Calculated properties

[HSE06] Al2GdSi2 in P-3m1: net magnetization = 1.44 μB/atom
[r2SCAN] Ge2MoSi4Ta2 in C2, (001) surface plane, 19.8 Å thick film: work function φ = 4.16 eV
[HSE06] ordered W0.25Mo0.75S0.25Te1.75 in P1, Bi incorporated on the Te sublattice (site 7 of 7), on 1 of 28 sublattice sites: theoretical largest gap near EF = 0.571 eV, theoretical E_LUMO − E_HOMO = 0.394 eV, M_tot per cell = 1 μB, maximum site-projected spin moment = 0.546 μB
[HSE06] Cu2CdSiSSe3 in Cm, (010) surface, 11.9 Å film: E_vac − E_CBM = 4.06 eV
[HSE06] ZnV2O6 in Amm2: theoretical minimum direct energy gap = 3.324 eV [measured: ZnV2O6 (C2/m): smallest direct gap = 2.6 eV (powder, diffuse reflectance)]
[evGW0@r2SCAN] PtSnMoS6 in C2: theoretical E_gap = 0.51 eV
[HSE06] ordered Ga0.6Al0.4Sb in C2, (100) surface plane, 14.5 Å thick film: theoretical E_gap = 0.86 eV [measured: Ga0.6Al0.4Sb (alloy, F-43m): band gap = 1.16 eV (300 K, cast ingot, p-type 8.6e17 to 2.8e18 cm-3, optical)]
[r2SCAN] HfGeO4 in P4/nbm (remark: doubtful: two programs disagree under PBEsol): real refractive index (193 nm) = 2.637, k at 193 nm = 0.684